compound & space group & case & functional & remark & result & measured \\
\hline
IrZr & P4/mmm & - & LDA & - & Debye characteristic temperature from elastic data 252.5 K & - \\
MgPbPF & P4/nmm & - & r²SCAN+rVV10 & - & formation energy from the elements -1.23 eV atom⁻¹ & - \\
beta-cristobalite SiO$_{2}$ & I$\bar{4}$2d & - & HSE06 & - & calculated direct band gap 7.589 eV & SiO2 (P42/mnm): optical gap = 8.75 eV (single crystal, 290 K, optical absorption threshold) \\
IrZr$_{6}$Se$_{2}$ & P$\bar{6}$2m & - & SevenNet-l3i5 (machine-learned potential) & - & c$_{44}$ 51.94 GPa; isotropic Poisson ratio (VRH) 0.370; longitudinal wave velocity of the polycrystalline aggregate 4.524 km s⁻¹; speed of sound (shear waves, polycrystal) 2.055 km s⁻¹; Debye characteristic temperature from elastic data 252.9 K & - \\
Bi$_{4}$SnS$_{7}$ & Cm & -4.5% [100] uniaxial strain, lateral dimensions fixed & HSE06 & - & calculated direct band gap 0.838 eV; strain energy 9.426 meV per atom; applied uniaxial stress (σ > 0 for tension) -2.542 GPa & - \\
Sr3Ag2Zn2As4 & P-3m1 & - & PET-OMAD-S (machine-learned potential) & without LO-TO splitting & top zone-centre optical mode 210 cm-1 & - \\
ordered W$_{0.5}$Mo$_{0.5}$N & P$\bar{6}$m2 & constrained to the NbMoN$_{2}$ lattice & r²SCAN & - & DOS near E$_{F}$ (about ±0.2 eV) 0.536 states/eV per atom; mean Fermi speed 6.054 10⁵ m/s; Hill shear modulus 145.1 GPa; VRH-averaged elastic modulus E 379.6 GPa; c$_{44}$ 91.19 GPa; isotropic Poisson ratio (VRH) 0.308 & - \\
PbHgAg$_{2}$S$_{2}$Te$_{2}$ & C2 & +2% uniaxial deformation along [010] & PBEsol & - & cell volume per atom 28.8 Å^3/atom & - \\
AlAu$_{2}$Pd$_{2}$ & I4/mmm & - & WC+SOC & - & calculated electronic band gap 0.00 eV & - \\
Fe$_{3}$Ti$_{2}$Sc & P4/mmm & - & SevenNet-l3i5 (machine-learned potential) & - & c$_{44}$ 38.77 GPa; isotropic Poisson ratio (VRH) 0.343; longitudinal wave velocity of the polycrystalline aggregate 5.941 km s⁻¹; speed of sound (shear waves, polycrystal) 2.906 km s⁻¹; Debye characteristic temperature from elastic data 406.6 K & - \\
TaTiNbMo3 & Cm & - & PET-MAD-S 1.6 (machine-learned potential) & - & energy relative to the P2/m ordering -1.422 meV per atom & - \\
Ga$_{3}$In$_{4}$P$_{6}$Sb & R3m & - & PET-OMat-S (machine-learned potential) & - & cell volume per atom 25.3 Å^3/atom & - \\
ordered Hf$_{0.25}$Zr$_{0.25}$Ti$_{0.5}$Te$_{2}$ & P2/m & -2.25% uniaxial deformation along [100] & HSE06+D3(BJ) & - & DOS near E$_{F}$ (about ±0.4 eV) 0.246 states/eV per atom & - \\
PdFeLaSb$_{2}$ & P4/nmm & - & r²SCAN & - & ρ$_{calc}$ 8.535 g cm⁻³; avg. NN distance r$_{NN}$ 2.712 Å; unit cell dimension a 4.579 Å; lattice constant c 10.11 Å; mean distance d$_{avg}$ of the 5 nearest atoms from the Fe site 2.532 Å & - \\
AuPd$_{2}$Fe & R$\bar{3}$m & - & r²SCAN & - & DOS near E$_{F}$ (about ±0.2 eV) 0.609 states/eV per atom; mean Fermi speed 5.295 10⁵ m/s; spin polarization ratio near the Fermi energy -55.69 %; maximum atom-resolved spin moment 3.302 μ_B & - \\
CaMgPH & R-3m & - & PBEsol & - & cell volume per atom 18.1 Å^3/atom & - \\